How well do first-principles methods describe Li4RhH4 (I4/m)?

Lattice constant c. Calculations give 4.025 Å with PBEsol. Measurements give 4.09 Å (single crystal, single-crystal X-ray precession photographs) and 4.113 Å (diffraction).

Density. Calculations give 2.86 g/cm³ with PBEsol, 2.84 g/cm³ with r2SCAN+rVV10 and 2.81 g/cm³ with r2SCAN. In the lab it is 2.707 g/cm³ (tetragonal, single crystal, single-crystal X-ray diffraction).

Lattice constant a. Calculations give 6.231 Å with PBEsol. Experiment gives 6.36 Å (single crystal, single-crystal X-ray precession photographs) and 6.338 Å (tetragonal, single crystal, single-crystal X-ray diffraction).

Volume. Calculations give 9 Å³/atom with PBE, 8.909 Å³/atom with rSCAN, 8.729 Å³/atom with PET-MAD-S 1.6 (machine-learned potential), 8.841 Å³/atom with PET-OMat-S (machine-learned potential), 8.74 Å³/atom with r2SCAN+rVV10, 8.405 Å³/atom with LDA, 8.84 Å³/atom with r2SCAN and 8.68 Å³/atom with PBEsol. Measurements give 9.18 Å³/atom (diffraction).